Formula; Space group; Case; Method; Result; experiment
InScAl3N5; R3m; +1.2% uniaxial strain along [0001]; r²SCAN; "lattice constant a 3.234 Å; lattice constant c 40.69 Å; density 4.200 g/cm³; mean distance to the nearest neighbour 1.949 Å; shortest distance from Sc to its first shell of neighbours 2.035 Å; longest distance from Sc to its first shell of neighbours 2.152 Å"; -
PbZnCu2Se4; I-4, tetragonal; -; r²SCAN; "lattice constant a 5.758 Å; lattice constant c 11.54 Å; density 6.210 g/cm³; mean distance to the nearest neighbour 2.452 Å; shortest distance from Se to its first shell of neighbours 2.401 Å; longest distance from Se to its first shell of neighbours 2.726 Å"; -
Si5C3; I-42m, tetragonal; -; r²SCAN; "lattice constant a 4.646 Å; lattice constant c 9.208 Å; density 2.948 g/cm³; mean distance to the nearest neighbour 1.964 Å"; -
ordered Ag2Te0.5Se2.5; I4/m, tetragonal; -; PBEsol; "lattice constant a 8.712 Å; lattice constant c 5.500 Å; density 7.589 g/cm³; mean distance to the nearest neighbour 2.714 Å"; -
AgLi3Ba4As4; Imm2, orthorhombic; -; PBEsol; "lattice constant a 4.579 Å; lattice constant b 17.45 Å; lattice constant c 7.923 Å; density 5.131 g/cm³; mean distance to the nearest neighbour 2.891 Å; mean distance from Ba to its 12 nearest neighbours 3.426 Å"; -
Mg2SO; Cmmm, orthorhombic; -; r²SCAN; "lattice constant a 8.186 Å; lattice constant b 9.438 Å; lattice constant c 3.591 Å; density 2.315 g/cm³; mean distance to the nearest neighbour 2.093 Å; shortest distance from O to its first shell of neighbours 1.988 Å"; -
CdHg2ZnTe4; R3m; -; r²SCAN; "lattice constant a 4.563 Å; lattice constant c 44.81 Å; density 6.716 g/cm³; mean distance to the nearest neighbour 2.768 Å"; -
delafossite AlAgO2; R-3m, rhombohedral; under 1.5 GPa; r²SCAN; "lattice constant a 2.870 Å; lattice constant c 18.34 Å; density 6.352 g/cm³; mean distance to the nearest neighbour 1.960 Å; shortest distance from Al to its first shell of neighbours 1.912 Å; longest distance from Al to its first shell of neighbours 1.912 Å"; AlAgO2 (R-3m) at ambient pressure: a = 2.89, c = 18.27 Å
ZnSiN2; I-42d, tetragonal; -; r²SCAN; "lattice constant a 4.441 Å; lattice constant c 8.299 Å; density 4.931 g/cm³; mean distance to the nearest neighbour 1.819 Å; shortest distance from Si to its first shell of neighbours 1.746 Å; longest distance from Si to its first shell of neighbours 1.746 Å"; -
Al3CoPt2; P4/mmm, tetragonal; -; r²SCAN; "lattice constant a 2.831 Å; lattice constant c 9.981 Å; density 11.00 g/cm³; mean distance to the nearest neighbour 2.567 Å; shortest distance from Co to its first shell of neighbours 2.462 Å; longest distance from Co to its first shell of neighbours 2.462 Å"; -
AgYSe2; C2/m, monoclinic; (010) biaxial strain, ε = +1%; r²SCAN; "lattice constant a 15.73 Å; lattice constant b 4.164 Å; lattice constant c 7.290 Å; density 5.536 g/cm³; mean distance to the nearest neighbour 2.709 Å; shortest distance from Y to its first shell of neighbours 2.869 Å"; unstrained AgYSe2 (orthorhombic, AgErSe2 type, P212121): density 5.79 g/cm³ (X-ray density)
CaKI2Br; P1, triclinic; (001) biaxial strain, ε = +2%; r²SCAN; "lattice constant a 8.039 Å; lattice constant b 8.162 Å; lattice constant c 8.760 Å; density 3.187 g/cm³; mean distance to the nearest neighbour 3.091 Å; shortest distance from Ca to its first shell of neighbours 2.934 Å"; -
Pb2MgSe2Te; Immm; -; r²SCAN; "lattice constant a 4.269 Å; lattice constant b 6.110 Å; lattice constant c 12.99 Å; density 7.100 g/cm³; mean distance to the nearest neighbour 2.957 Å"; -
Cs2ThI6; P-3m1; -; r²SCAN; "lattice constant a 8.566 Å; lattice constant c 7.011 Å; density 4.694 g/cm³; mean distance to the nearest neighbour 3.317 Å; mean distance from I to its nearest neighbour 3.071 Å"; -
ordered Cd0.5Zn0.5Se0.75Te0.25; Pm, monoclinic; -; r²SCAN; "lattice constant a 6.983 Å; lattice constant b 4.243 Å; lattice constant c 7.337 Å; density 5.500 g/cm³; mean distance to the nearest neighbour 2.526 Å; β of the conventional cell 90.01 °"; -
KAuS2; Pmmm; -; r²SCAN; "lattice constant a 3.523 Å; lattice constant b 4.454 Å; lattice constant c 6.679 Å; density 4.756 g/cm³; mean distance to the nearest neighbour 2.607 Å"; -
AlP; P42/mnm; -; r²SCAN; "lattice constant a 6.642 Å; lattice constant c 3.899 Å; density 2.238 g/cm³; mean distance to the nearest neighbour 2.355 Å; shortest distance from Al to its first shell of neighbours 2.355 Å; longest distance from Al to its first shell of neighbours 2.389 Å"; AlP (cubic, F-43m): density 2.4 g/cm³ (300 K)
tetragonal WO3; P4/ncc, tetragonal; (001) biaxial strain, ε = +2%; r²SCAN; "lattice constant a 5.325 Å; lattice constant c 7.905 Å; density 6.870 g/cm³; mean distance to the nearest neighbour 1.821 Å; longest distance from O to its first shell of neighbours 1.901 Å; strain normal to the (001) plane -0.529 %"; "unstrained WO3 (P4/ncc): a = 5.288, c = 7.863 Å (diffraction); unstrained WO3 (monoclinic, P21/c): density 7.2 g/cm³"
TaAgO3; C2/m, monoclinic; (010) biaxial strain, ε = +0.8%; r²SCAN; "lattice constant a 9.600 Å; lattice constant b 8.283 Å; lattice constant c 7.272 Å; density 7.757 g/cm³; mean distance to the nearest neighbour 1.965 Å; shortest distance from O to its first shell of neighbours 1.812 Å"; unstrained TaAgO3 (perovskite type): density 9.244 g/cm³ (X-ray cell volume)
Ga2PtRhTi2; P-6m2, hexagonal; -; PBEsol; "lattice constant a 4.374 Å; lattice constant c 5.269 Å; density 10.14 g/cm³; mean distance to the nearest neighbour 2.538 Å"; -
NiCu3Al2; Cmmm; -; r²SCAN; "lattice constant a 3.818 Å; lattice constant b 11.15 Å; lattice constant c 3.409 Å; density 6.941 g/cm³; mean distance to the nearest neighbour 2.482 Å"; -
TeP2O6F2; P-3, trigonal; (0001) biaxial strain, ε = -1%; HSE06+D3; "lattice constant a 5.161 Å; lattice constant c 6.888 Å; density 3.381 g/cm³; mean distance to the nearest neighbour 1.574 Å; shortest distance from Te to its first shell of neighbours 2.135 Å; longest distance from Te to its first shell of neighbours 2.135 Å"; -
KNS3; R3m, rhombohedral; -; r²SCAN; "lattice constant a 6.611 Å; lattice constant c 9.596 Å; density 2.048 g/cm³; mean distance to the nearest neighbour 1.985 Å; mean distance from K to its 16 nearest neighbours 3.558 Å"; -
SrInBi2; C2/m; -; PBEsol; "lattice constant a 7.014 Å; lattice constant b 7.067 Å; lattice constant c 4.833 Å; density 8.601 g/cm³; mean distance to the nearest neighbour 3.467 Å; mean distance from Sr to its 12 nearest neighbours 3.486 Å"; -